DFT results

orthorhombic Cs2PdSe2 [Immm]
functional: PET-OMAD-S (machine-learned potential)
V/N: 31.1 Å³ per atom

rhombohedral CaHOF [R3m], under biaxial strain of +1.6% in the (0001) plane
functional: PBEsol
V/N: 13.6 Å³ per atom

Hf2AlC MAX phase [P63/mmc]
functional: HSE06
V/N: 16.6 Å³ per atom

trigonal CsNaPH [P3m1]
functional: SG4
V/N: 26.4 Å³ per atom

orthorhombic BaYAgSe3 [Cmcm]
functional: r2SCAN+D3(BJ)
V/N: 26.6 Å³ per atom
experiment: volume = 26.36 Å³/atom (diffraction)

orthorhombic Ta2Ru2CN3 [Pmm2]
functional: r2SCAN
V/N: 10.3 Å³ per atom

BaPdSn [P63/mmc]
functional: PBEsol
V/N: 29.4 Å³ per atom

tetragonal Cs2Na2Mg4As3P [I4mm]
functional: r2SCAN
V/N: 28.7 Å³ per atom

AgPd [P3m1]
functional: MACE-MPA-0 (machine-learned potential)
V/N: 16.7 Å³ per atom

rhombohedral ordered Mg0.5Cd0.5Te [R3m], -2% uniaxial deformation along [0001]
functional: PET-OMAD-S (machine-learned potential)
V/N: 33.5 Å³ per atom

orthorhombic LaGaOS2 [Pbcm]
functional: HSE06
V/N: 18.4 Å³ per atom

tetragonal NiAl4Pb [P4/mmm]
functional: LDA
V/N: 18.5 Å³ per atom

rhombohedral ordered AlAs0.4Sb0.6 [R-3m], under biaxial strain of -3% in the (11-20) plane
functional: r2SCAN-L
V/N: 20.6 Å³ per atom

cubic CdHfF6 [Fm-3m]
functional: vdW-DF3-opt1
V/N: 18.8 Å³ per atom

trigonal Ti3NbAl2 [P-3m1]
functional: HSE06
V/N: 16.4 Å³ per atom

tetragonal Ti2AlSn [I-4m2]
functional: optPBE-vdW
V/N: 18.0 Å³ per atom

tetragonal AgInGeSe4 [I-4]
functional: r2SCAN+D3(BJ)
V/N: 26.0 Å³ per atom

tetragonal YTaGe [P4/nmm]
functional: HSE06
V/N: 21.1 Å³ per atom

MgZnO2 [R3m], at 4 GPa
functional: PET-OMat-S (machine-learned potential)
V/N: 11.9 Å³ per atom

hexagonal Ta4Cu3 [P6/mmm]
functional: HSE06
V/N: 15.3 Å³ per atom

Sn3TiS7Te [P3m1]
functional: r2SCAN+D3(BJ)
V/N: 23.2 Å³ per atom

rhombohedral Y2AlC [R-3m]
functional: LDA
V/N: 20.4 Å³ per atom

CaCdAg4S4 [C2/m]
functional: LDA
V/N: 18.9 Å³ per atom

tetragonal HfTiMoCu [P4mm]
functional: r2SCAN
V/N: 16.3 Å³ per atom